Task: estimate the HSE06 hybrid DFT result for the (11-20) surface of MgCdZn3Te5 in R3m (4.4 Å film).
Answer: calculated band gap 3.18 eV

Task: estimate the r²SCAN+rVV10 result for the (100) surface of AuAg2Sn in I-4m2 (8.6 Å film).
Answer: vacuum work function 4.50 eV

Q: What does r2SCAN meta-GGA give for Ag_Cu in CuWO3F2 in #11 (substitution level 1/4) (remark: doubtful)?
A: The total magnetization of the cell is 4 μB.

Task: estimate the rVV10 result for V_Al (q = 0) (12-fold site) in NbCoAl5 in #123 (28-atom cell, chemical potentials of the pure elements).
Answer: E_f 0.88 eV

Task: estimate the PET-OMAD-S (machine-learned potential) result for Mg_Al in A15 Mo3Al (substitution level 1/8).
Answer: ΔE_sub 2.00 eV

Task: estimate the r2SCAN meta-GGA result for ZrNbTi6Si8 in P2/m.
Answer: lattice parameter a 7.279 Å, b-axis lattice constant 4.332 Å and lattice constant c 8.452 Å

Q: What does vdW-DF3-opt2 give for the (10-10) surface of NaICl2 in #194 (slab thickness = 11.4 Å)?
A: The ionization energy is 6.18 eV.

Q: What does r²SCAN+D3(BJ)-ATM give for P substituting for O (5-fold site) in Sr3V2O8 in R-3m (1 in 32)?
A: The calculated gap between the highest occupied and lowest unoccupied levels is 0.980 eV.

Q: What does DFT (PBEsol) give for a (110) film of Mn2CoZn (about 8 Å thick, with Hg for the outermost Zn) (remark: doubtful)?
A: The calculated band gap is 0.00 eV.

Task: estimate the SevenNet-l3i5 (machine-learned potential) result for PdAuCu4Al6 in #139.
Answer: highest Gamma-point phonon wavenumber of the calculated cell 273.1 1/cm

Q: What does r²SCAN+rVV10 give for the (100) surface of SrNiGa3 in #107 (slab thickness = 8.5 Å)?
A: The vacuum work function is 3.80 eV.

Task: estimate the r²SCAN+D3(BJ) result for V_Sn (q = 0) in Pd2CuSn in #123 (32-atom cell, chemical potentials of the pure elements).
Answer: E_f 1.80 eV

Q: What does HISS give for the (001) surface of AuCu2 in #141 (slab thickness = 11.5 Å)?
A: The calculated band gap is 0.00 eV.

Q: What does HSE06 hybrid DFT give for the (001) surface of Ti2MoGe6 in C222 (13.4 Å film)?
A: The D(E) averaged from about 0.2 eV below to about 0.2 eV above EF is 0.524 states/eV per atom.

Q: What does SOGGA give for the (001) surface of Ir2PtGe4 in #12 (slab thickness = 5.6 Å)?
A: The D(E) averaged from about 0.2 eV below to about 0.2 eV above EF is 0.629 states/eV per atom.

Task: estimate the HSE06 hybrid DFT result for a (110) film of MnNi2Al3 (about 8 Å thick, with In for the outermost Al).
Answer: vacuum work function 4.27 eV

Task: estimate the HSE06 hybrid DFT result for a (11-20) film of CuFeSb (about 8 Å thick).
Answer: net spin moment 1.06 μB/atom

Task: estimate the GAM result for Cu2InSb in #26 (remark: doubtful: it relaxed to a cell whose proportions differ from the given one's by over 8%).
Answer: ΔHf 0.09 eV per atom

Q: What does HSE06 hybrid DFT give for Se_C (site 4 of 4) in 8H-silicon carbide (3.12% Se-doped)?
A: The calculated width of the largest electronic gap close to EF is 0.582 eV and the calculated gap between the highest occupied and lowest unoccupied levels is 0.582 eV.
As measured, undoped SiC (8-layer polytype, P63mc) has a band gap of 2.8 eV (optical).

Task: estimate the HISS result for Mo3W5Cr in #44 (remark: doubtful: it includes the strain energy of another functional's geometry).
Answer: mixing enthalpy with respect to I4/mmm Mo8Cr and I4/mmm W8Cr -12.18 meV per atom

Q: What does EAM (force field) give for CoPdNi5 in #160?
A: The elastic modulus C44 is 57.73 GPa, the VRH Poisson's ratio is 0.324, the vL (polycrystal) is 5.261 km/s, the polycrystalline shear wave velocity is 2.685 km/s and the Debye characteristic temperature from elastic data is 395.3 K.

Q: What does MS-PBEl give for Sb_Nb (site 3 of 4) in Ta3Nb4CN6 in #107 (12.5% Sb-doped)?
A: The D(E) averaged from about 0.4 eV below to about 0.4 eV above EF is 0.406 states/eV per atom.

Q: What does r2SCAN meta-GGA give for TaV2C2 in #166?
A: The D(E) averaged from about 0.4 eV below to about 0.4 eV above EF is 0.512 states/eV per atom.

Task: estimate the WC result for the (110) surface of Co2Hf3Si4 in #12 (slab thickness = 14.2 Å).
Answer: D(E) averaged from about 0.2 eV below to about 0.2 eV above EF 0.641 states/eV per atom